Simulation summary

## calcium zinc oxide (CaZnO2) (#156)
DFT (PBE) results
computed energy band gap: 1.76 eV

## scheelite-type NaO4I (I41/a), +1.5% biaxial strain in the (001) plane
PET-OMAD-S+D3(BJ) (machine-learned potential) results
average volume per atom: 14.0 Å3/atom
lab value: unstrained NaO4I (I41/a): volume = 14.18 Å³/atom (diffraction)

## cadmium magnesium telluride (CdMgTe2) (#156)
PET-OMAD-S (machine-learned potential) results
remark: without LO-TO splitting
highest-frequency Γ mode without LO–TO splitting: 243 cm-1

## Zr4CN3 (R-3m), +1.2% biaxial strain in the (0001) plane
PET-OMat-S (machine-learned potential) results
average volume per atom: 12.6 Å3/atom

## intermetallic CaZrPt4 (#216)
PET-OMat-S (machine-learned potential) results
lowest ω_opt(Γ) (< 0 if imaginary): 13.29 cm-1

## intermetallic HgInAl (#216)
SCAN results
density of states within about 0.2 eV of the Fermi energy: 0.281 states/eV per atom
mean carrier speed at the Fermi energy: 12.18 10⁵ m/s

## Ti4AlN3 (P63/mmc), +1.6% biaxial strain in the (0001) plane
CHGNet 0.3.0 (machine-learned potential) results
E_strained − E_unstrained: 3.699 meV/atom
⟨σ∥⟩ (tension positive): 3.295 GPa

## magnesium zinc oxide (Mg4Zn3O7) (#12), C2/m order with 52% unlike pairs
MACE-MPA-0 (machine-learned potential) results
lowest ω_opt(Γ) (< 0 if imaginary): 122.1 cm-1